First-principles data

HSE06@PBE predicts that wurtzite indium phosphide (11-20) (P63mc) (8.4 Å film) has a calculated smallest direct gap of 2.124 eV. Experiment gives InP (P63mc) a band gap of 1.42 eV (nanostructure, 300 K, photoluminescence).
LDA gives TiAl3-type Ga3Ta a density of states within about 0.4 eV of the Fermi level of 0.263 states/eV per atom.
PET-OMAD-S (machine-learned potential) gives Ge4Si2Ta3 (001) (C222) (13.4 Å film) a surface energy of 1.65 J/m2.
PBEsol gives an In substitutional on Sn (In_Sn) (4-fold site) in CSiSn (P3m1) (1 in 8) a lattice constant a of 3.617 Å, a lattice constant c of 9.080 Å, a mean distance from the doped site to its 4 nearest neighbours of 2.240 Å and a change in volume per atom of -0.221 %.
LDA predicts that the (11-20) surface of Hg2Zn2Se2TeS (R3m) (8.6 Å film) has an electron affinity of 4.62 eV.
PBE gives a neutral Y-on-Sc antisite defect (Y_Sc) in InN5Sc2Y2 (C2/m) (30-atom cell, from the pure elements) a defect formation energy of 0.42 eV.
PET-MAD-S 1.6 (machine-learned potential) gives Ba4GeIn2Mg2Si3 (Fmm2) an energy of formation of -0.49 eV/atom.
SevenNet-l3i5 (machine-learned potential) predicts that a neutral Se-on-Ga antisite defect (Se_Ga) (site 3 of 3) in a sheet of AlGa5Se6 (36-atom cell, from the pure elements) has a defect formation energy of 2.26 eV.
r2SCAN+rVV10 predicts that CoRe3 (10-10) (P63/mmc) (9.2 Å film) has a density of states within about 0.2 eV of the Fermi level of 0.827 states/eV per atom.
MACE-MPA-0+D3(BJ) (machine-learned potential) gives AlGa3N4 (Cm) an energy of formation of -0.86 eV/atom.
PBE gives the (001) surface of CaI2 (calcium iodide) (Pnnm) (11.4 Å film) an electron affinity of 2.50 eV.
HSE06@PBE predicts that the (010) surface of SnGe2SeTe2 (Cm) (4.2 Å film) has an electron affinity of 3.67 eV.
PBEsol gives a (001)-oriented slab of TiSi2 (titanium disilicide) (about 7 Å thick) a density of states within about 0.2 eV of the Fermi level of 0.453 states/eV per atom.
PET-MAD-S 1.6+D3(BJ) (machine-learned potential) gives chalcopyrite copper gallium diselenide (110) (7.9 Å film) a surface energy of 0.59 J/m2.
r2SCAN gives the (11-20) surface of InGaZnO4 (IGZO) (R3m) (6.6 Å film) an ionization energy of 6.51 eV.
rev-vdW-DF2 gives a nanosheet of SSe2Sn4Te (Pm) (2 layers) an ionization energy of 4.27 eV.
PBEsol gives Au substituting for Co in CoNi (P-6m2) (1 in 18) a lattice constant a of 2.466 Å, a lattice constant c of 4.016 Å, a mean distance from the doped site to its 12 nearest neighbours of 2.532 Å and a change in volume per atom of 1.923 %.
PBE predicts that C40 niobium disilicide (0001) (P6222) (6.6 Å film) has a mean distance to the nearest neighbour of 2.594 Å, a distance between the film's outermost nuclei of 4.482 Å and a shortest distance between two atoms of 2.569 Å.
PBEsol gives GeSiW (110) (I4mm) (11.6 Å film) a density of states within about 0.2 eV of the Fermi level of 0.605 states/eV per atom.
HSE06@PBE predicts that AlAs3Ga2 (010) (Imm2) (18.1 Å film) has a calculated smallest direct gap of 1.907 eV.
LDA predicts that α-quartz silica (0001) (P3221) (9.1 Å film) has an ionization energy of 8.37 eV. As measured, SiO2 (amorphous) has an ionisation energy of 9.4 eV.
PBEsol gives substitutional Ni (Ni_Cu) in Cu (copper) (Fm-3m) (1 in 27) (remark: doubtful) a substitution energy of -0.07 eV.
LDA predicts that Si substituting for In in GaInN2 (P3m1) (1 in 9) has a calculated widest gap near the Fermi level of 0.735 eV and a calculated gap between filled and empty levels of 0.000 eV. Experimentally, In0.5Ga0.5N (alloy, wurtzite, P63mc) has a band gap of 1.75 eV (film, 295 K, optical absorption).
revTPSS predicts that an Au substitutional on Mg (Au_Mg) in orthorhombic magnesium silicon nitride (Pna21) (1 in 8) (remark: doubtful) has a net spin moment of the cell of 0.264 μB and a largest spin moment on one atom of 0.081 μB.